Simulation summary

DFT-PBE predicts that Mg₃ZnO₄ (P3m1, trigonal) (biaxially strained by +1.5% in the (112̄0) plane) has a direction-averaged hole mass m_h (harmonic mean) of 0.992 m0.
DFT-r2SCAN predicts that Ti₃TaO₈ (P2/m, monoclinic) (in the unit cell of Ti₃VO₈) has a magnetic moment per atom of 0.06 μ_B/atom.
DFT-r2SCAN gives CaF₂ (Fm3̄m, cubic) (uniaxial strain ∥ [110]: +1.5%) a computed smallest valence-to-conduction band gap at the same k-point of 8.173 eV. As measured, unstrained CaF2 (Fm-3m) has a smallest direct gap of 12.1 eV (far-UV reflectance).
DFT-PBEsol gives FeCoCu (P3m1, trigonal) (in the unit cell of FeCoPt) (remark: doubtful) a magnetic moment per atom of 1.39 μ_B/atom.
DFT-PBEsol predicts that Cd₃ZnSe₄ (Pm, monoclinic) has an enthalpy of formation of -0.57 eV/atom.
PET-OMAD-S (machine-learned potential) gives SiMoN₂ (R3̄m, rhombohedral) a minimum optical phonon frequency ω_min at the Γ point (imaginary modes negative) of 208.9 cm⁻¹.
PET-OMat-S+D3(BJ) (machine-learned potential) gives In₂Ga₄AlN₇ (Imm2, orthorhombic) a θ_D^el of 541.9 K.
DFT-PBE gives Ti₃CN₂ (P2₁/m, monoclinic) a computed band gap E_g of 0.00 eV.
DFT-PBE predicts that Pb₃Sn₂Se₂Te₃ (I4mm, tetragonal) (under 2 GPa) has a volume of 31.0 A^3/atom.
DFT-PBEsol gives a sheet of ReSeTe an electronic density of states near the Fermi level (within about 0.2 eV) of 0.900 states/eV per atom.
GW (G0W0 from PBE) predicts that GaAs has a computed band gap E_g of 0.99 eV. As measured, it has a band gap of 1.43 eV (bulk).
DFT-PBEsol gives MnCoP (Pnma, orthorhombic) an electronic density of states near the Fermi level (within about 0.4 eV) of 0.540 states/eV per atom, a degree of spin polarisation around E_F of -15.54 % and a maximum site-projected spin moment of 2.579 μ_B.